Calculated properties

Formula & Space group & System & Method & Remark & Result & experiment \\
\hline
C40 MoSi$_2$ & - & under uniaxial strain of +2.4% in the [1-100] direction & DFT (PBEsol) & - & volume 13 Å^3/atom & unstrained MoSi2 (I4/mmm): volume 13.42 Å³/atom (diffraction) \\
HgZn$_3$O$_4$ & P3m1, #156 & - & SevenNet-0 (machine-learned potential) & - & min. optical phonon freq. at Γ (imag. as negative) 23.52 cm-1 & - \\
GeTi2O6 & C222 & - & DFT (PBE) & - & volume 19 Å^3/atom & - \\
MgCu$_2$ & I4/mmm, #139 & - & r²SCAN+D3(BJ) & doubtful: it includes the strain energy of another functional's geometry & formation enthalpy 0.0 eV per atom & MgCu2 (C15, Fd-3m): formation enthalpy -35 kJ/mol \\